First-principles data

Compound  Symmetry  System  Theory  Remark  Result  measured
Mg3BeS2Se2  R3m  -  r2SCAN+D3(BJ)  -  hole effective mass (harmonic mean over directions) 0.654 m_e  -
CdAl4As4S  R3m  -  mTASK  -  hole effective mass (harmonic mean over directions) 0.396 m_e  -
scandium indium selenide (ScInSe2)  P63/mmc  +2% (0001) biaxial strain  B1WC  -  calculated E_g (direct) 1.497 eV; E_strained − E_unstrained 4.916 meV atom⁻¹; average in-plane stress (tensile positive) 1.739 GPa  -
Ge2BiSbSe6  R3  -  r2SCAN+D3(BJ)  -  formation energy -0.33 eV/atom  -
zirconium tantalum carbide (Zr3TaC4)  Cmmm  -  BLYP  -  calculated band-gap energy 0.00 eV  -
NiCu2Sn  Amm2  -  PET-OMat-S (machine-learned potential)  without LO-TO splitting  highest-frequency Γ mode without LO–TO splitting 230 cm⁻¹  -
nickel aluminum germanide (NiAlGe)  F-43m  12 GPa  r²SCAN  without LO-TO splitting  highest-frequency Γ mode without LO–TO splitting 337 cm⁻¹  -
HgZnSSe  P3m1  +2% (0001) biaxial strain  optPBE-vdW  -  E_strained − E_unstrained 4.744 meV atom⁻¹; average in-plane stress (tensile positive) 1.519 GPa  -
yttrium gold silicide (YAuSi)  P-6m2  -  r²SCAN  doubtful: it relaxed to a cell whose proportions differ from the given one's by over 8%  lowest q = 0 optical phonon frequency ν_opt (minus sign if imaginary) 78.59 cm⁻¹  -
Zn3CdSSe2Te  P1  -0.8% axial strain in the [001] direction  GGA-PBEsol  -  average volume per atom 24.1 Å3/atom  -
CsHO  Cmc21  +3% equibiaxial strain in (001), other strain components zero  DFT-LDA  -  lowest q = 0 optical phonon frequency ν_opt (minus sign if imaginary) 65.28 cm⁻¹  -
zirconium aluminum carbide (Zr2AlC)  R3m  in the Ti2AlC lattice  HSE12  -  electronic density of states near the Fermi level (within about 0.2 eV) 0.299 states/eV per atom; mean Fermi velocity ⟨v_F⟩ 5.182 10⁵ m/s  -
NS  P21/c  6 GPa  PET-OMat-S+D3(BJ) (machine-learned potential)  -  average volume per atom 13.4 Å3/atom  -
hexagonal CdTe  -  2 GPa  HSEsol  -  average volume per atom 32.6 Å3/atom  CdTe (F-43m) at ambient pressure: volume 34.01 Å³/atom (diffraction)
intermetallic AuSn2  R-3m  -  GGA-PBEsol  -  electronic density of states near the Fermi level (within about 0.2 eV) 0.505 states/eV per atom; mean Fermi velocity ⟨v_F⟩ 9.478 10⁵ m/s  -
hafnium tungsten titanium silicide (Hf2WTiSi4)  Pmm2  -  GGA-PBEsol  -  lowest q = 0 optical phonon frequency ν_opt (minus sign if imaginary) 58.81 cm⁻¹  -